Computed values

Hf$_{5}$MoC$_{6}$ (space group C2/m, no. 12) | r²SCAN | average distance from the Mo site to its 6 nearest neighbors 2.256 Å
Ru$_{2}$NiSn$_{3}$ (space group Cmmm, no. 65), same cell size and shape as Fe$_{2}$NiSn$_{3}$ | r²SCAN | DOS within ~0.2 eV of E$_{F}$ 0.432 states/eV per atom | G$_{Hill}$ 74.65 GPa | E$_{VRH}$ 196.0 GPa | largest on-site spin moment 0.756 Bohr magnetons | Hill-averaged Poisson ratio 0.313 | polycrystalline longitudinal sound velocity 5.388 km s⁻¹
CoOBr (space group Pmmn, no. 59) | BEEF-vdW | DOS within ~0.2 eV of E$_{F}$ 0.219 states/eV per atom
LaMn$_{2}$GeSi (space group I4mm, no. 107), ferromagnetic (001) planes stacked antiferromagnetically | mBEEF | DOS within ~0.4 eV of E$_{F}$ 0.760 states/eV per atom | largest on-site spin moment 3.094 Bohr magnetons
SnPo (space group F-43m) | PBEsol+SOC | DOS within ~0.2 eV of E$_{F}$ 0.385 states/eV per atom | Fermi velocity averaged over the Fermi surface 5.346 10⁵ m/s
Ca$_{3}$GeO (space group Imma, no. 74), +2.25% [010] uniaxial strain | r²SCAN | cell volume per atom 21.2 Å³ per atom; vs observed: unstrained Ca3GeO (Pm-3m): volume 21.14 Å³/atom (diffraction)
Ta$_{6}$FeAlGa (space group P$\bar{6}$, no. 174) | r²SCAN | cell volume per atom 16.6 Å³ per atom
Ba2SrCl6 (space group P-62m), on the lattice of Ba2SrBr6 | GGA-PBEsol | hole effective mass m$_{h}$* harmonically averaged over directions 1.427 mₑ | elastic constant C$_{11}$ 7.55 GPa | elastic constant C$_{12}$ 38.02 GPa | elastic constant C$_{13}$ 10.01 GPa | elastic constant C$_{33}$ 30.50 GPa
Ta$_{3}$Bi$_{4}$ (space group I4/mmm, no. 139) | r²SCAN | calculated VBM–CBM gap 0.00 eV
ScZr7 (space group Immm) | r²SCAN | a 3.170 Å | lattice parameter b 9.915 Å | unit cell dimension c 11.97 Å | density 6.032 g cm⁻³ | nearest-neighbor distance averaged over all atoms 3.008 Å
Nb$_{3}$TeI$_{7}$ (space group P3m1, no. 156), +0.8% [11$\bar{2}$0] uniaxial strain | PET-OMAD-S+D3(BJ) (machine-learned potential) | strain-induced change in total energy 0.473 meV atom⁻¹ | uniaxial stress (tension positive) 0.661 GPa
Si$_{2}$CN$_{4}$ (space group Aea2, no. 41), -4.5% biaxial strain parallel to (010), zero out-of-plane strain | DD-r2SCANH | calculated VBM–CBM gap 7.15 eV
LaNbP$_{2}$ (space group R$\bar{3}$m, no. 166), same cell size and shape as LaHfP$_{2}$ | PET-MAD-S 1.6 (machine-learned potential) | G$_{Hill}$ 56.68 GPa | E$_{VRH}$ 138.3 GPa | elastic constant C$_{11}$ 147.4 GPa | elastic constant C$_{12}$ 37.79 GPa | elastic constant C$_{13}$ 56.86 GPa | elastic constant C$_{33}$ 145.2 GPa
xenon difluoride (XeF$_{2}$) (space group I4/mmm, no. 139) | rVV10 | calculated minimum vertical band gap 2.369 eV
Co$_{2}$AuSn$_{4}$ (space group R$\bar{3}$m, no. 166) | LDA | DOS within ~0.2 eV of E$_{F}$ 0.532 states/eV per atom
Li$_{14}$Mn$_{2}$O$_{9}$ (space group P$\bar{3}$, no. 147), (0001)-plane biaxial strain: +2% | HISS | cell volume per atom 9.5 Å³ per atom
thorium disulfide (ThS$_{2}$) (space group P4/nmm, no. 129) | HSE06 | cell volume per atom 22.8 Å³ per atom; vs observed: ThS2 (Pnma): volume 22.29 Å³/atom (diffraction)
Rb$_{3}$BiAs$_{6}$Se$_{12}$ (space group P$\bar{3}$, no. 147) | r2SCAN+rVV10 | hole effective mass m$_{h}$* harmonically averaged over directions 1.941 mₑ
Nb$_{7}$Ni$_{6}$ μ phase, under uniaxial strain of +2% in the [1$\bar{1}$00] direction, other dimensions fixed | r²SCAN | nearest-neighbor distance averaged over all atoms 2.561 Å | minimum first-shell coordination distance d$_{min}$ of Nb 2.552 Å | longest Nb–neighbour distance in the first coordination sphere 3.195 Å
Mg$_{2}$Mo$_{3}$O$_{8}$ (space group C2/m, no. 12) | r²SCAN | density 5.437 g cm⁻³ | nearest-neighbor distance averaged over all atoms 2.008 Å | lattice parameter b 5.640 Å | average distance from the Mo site to its 6 nearest neighbors 2.035 Å
AuIn$_{2}$BiSe$_{2}$ (space group I$\bar{4}$m2, no. 119) | HSE06 | cell volume per atom 31.0 Å³ per atom
L12 Ni$_{3}$Fe, (111)-plane biaxial strain: +3% | GGA-PBEsol | magnetic moment per atom 1.20 μ_B/atom; vs observed: unstrained Fe0.25Ni0.75 (Pm-3m): saturation moment per atom 1.22 μB (single crystal, 300 K, atomically ordered, volume magnetization)
Pb2CdBeTe4 (space group P3m1) | HSE06 | density 5.944 g cm⁻³ | nearest-neighbor distance averaged over all atoms 2.804 Å | a 4.408 Å | unit cell dimension c 17.37 Å | average first-shell bond length around the Te site 2.913 Å
Au$_{15}$AgSn$_{4}$ (space group P4/mmm, no. 123), same cell size and shape as Pd$_{15}$AgSn$_{4}$ | LDA | DOS within ~0.4 eV of E$_{F}$ 0.301 states/eV per atom